DFT results

* K3SmGa3B12S12I (P6322): RPBE lattice parameter a 13.227 Å, unit cell dimension c 9.500 Å; vs observed: a = 12.921, c = 9.318 Å (293 K, diffraction)
* Li2In2GeSe6 (Cc, monoclinic): r2SCAN+rVV10 lattice parameter a 12.762 Å, cell parameter along the b axis 7.449 Å, unit cell dimension c 12.694 Å, β 110.04 deg; vs observed: a = 12.723, b = 7.453, c = 12.67 Å (single crystal, 296 K, single-crystal diffraction, on the paper's own axes)
* GaCl3 (gallium trichloride) (C2/m, monoclinic): r2SCAN-L lattice parameter a 12.156 Å, cell parameter along the b axis 6.836 Å, unit cell dimension c 7.089 Å, β 126.12 deg
* pyrite-type silicon diphosphide: LAK lattice parameter a 5.743 Å; vs observed: a = 5.691 Å (diffraction)
* zinc-blende HgSe (F-43m): vdW-DF3-opt2 lattice parameter a 6.199 Å; vs observed: a = 6.07 Å (zinc blende, 300 K)
* Ti5Ge3 (P63/mcm): r2SCAN+rVV10 lattice parameter a 7.531 Å, unit cell dimension c 5.177 Å; vs observed: a = 7.552, c = 5.234 Å (Mn5Si3 type (D8_8), X-ray diffraction)
* Cs2CdGe3S8 (P212121, orthorhombic): vdW-DF3-opt2 lattice parameter a 7.410 Å, cell parameter along the b axis 12.156 Å, unit cell dimension c 17.142 Å; vs observed: a = 7.419, b = 12.51, c = 17.084 Å (293 K, diffraction, on the paper's own axes)
* AsSeI (P21/c, monoclinic): vdW-DF2 lattice parameter a 9.567 Å, cell parameter along the b axis 4.417 Å, unit cell dimension c 13.745 Å, β 131.53 deg
* ytterbium iron oxide YbFe2O4 (R-3m, rhombohedral): r2SCAN+D3 lattice parameter a 3.432 Å, unit cell dimension c 24.897 Å; vs observed: a = 3.452 Å ((1,1)-type)
* TbB4 (P4/mbm): BEEF-vdW lattice parameter a 7.113 Å, unit cell dimension c 4.031 Å; vs observed: a = 7.12, c = 4.042 Å
* lithium calcium osmium oxide LiCa3OsO6 (R-3c, rhombohedral): r2SCAN lattice parameter a 9.252 Å, unit cell dimension c 10.741 Å; vs observed: a = 9.274, c = 10.78 Å (290 K, diffraction)
* 1T-titanium ditelluride: optB88-vdW lattice parameter a 3.796 Å, unit cell dimension c 6.611 Å; vs observed: a = 3.773 Å
* Rb5Li6B11O22 (C2, monoclinic): LAK lattice parameter a 11.632 Å, cell parameter along the b axis 7.111 Å, unit cell dimension c 13.731 Å, β 106.86 deg
* α-lithium metaborate: HSE06 lattice parameter a 5.668 Å, cell parameter along the b axis 4.352 Å, unit cell dimension c 6.611 Å, β 110.40 deg; vs observed: a = 5.853, b = 4.346 Å (monoclinic, infinite BO2 chains, single crystal, P2_1/c setting, single-crystal XRD, on the paper's own axes)
* β-cadmium tellurite: PBE0 lattice parameter a 7.564 Å, cell parameter along the b axis 14.532 Å, unit cell dimension c 11.117 Å; vs observed: a = 7.458, b = 14.522, c = 11.046 Å (293 K, diffraction, on the paper's own axes)
* Ni3V2O8 (Cmce): HSE06+D3 (remark: D3 may have made this false) lattice parameter a 5.880 Å, cell parameter along the b axis 11.310 Å, unit cell dimension c 8.167 Å; vs observed: a = 5.928, b = 11.384, c = 8.241 Å (orthorhombic kagome staircase, 300 K, Cmca setting, powder XRD, on the paper's own axes)